Simulation summary

PBE+D3(BJ) predicts that HfZr2TaTe8 (P2/m) has an average volume per atom of 27.5 Å3/atom.
r²SCAN+D3(BJ) gives Sc$_4$YN$_5$ (C2/m, no. 12) an average volume per atom of 11.9 Å3/atom.
Experimentally, Cr (Im-3m) has a band gap of 0 eV (a metal, no gap). DFT (PBE) gives hcp Cr (P6$_3$/mmc, no. 194) a theoretical bandgap of 0.00 eV.
DFT (PBE) gives VTiNb$_2$O$_8$ (C2/m, no. 12) (+1.5% shear strain between [010] and [001]) a net spin moment of 0.22 μB per atom.
GFN1-xTB (tight binding) predicts that ordered SnSi$_{2.5}$Ge$_{2.5}$C (R3m, no. 160) (-2% uniaxial strain along [0001]) has a theoretical bandgap of 0.00 eV.
MACE-MPA-0 (machine-learned potential) gives GaBa$_3$PO$_7$ (P6$_3$mc, no. 186) a heat of formation of -2.71 eV atom⁻¹.
DFT (PBEsol) predicts that TaScO$_4$ (P2$_1$/c, no. 14) (remark: without LO-TO splitting) has a highest Γ-point phonon frequency of 851 1/cm.
DFT (PBE) gives Al$_2$YN$_3$ (P$\bar{3}$m1, no. 164) (on the lattice of YSc2N3) a mean nearest-neighbour distance of 2.290 angstrom and a mean distance d$_{avg}$ of the 6 nearest atoms from the Al site of 2.266 angstrom.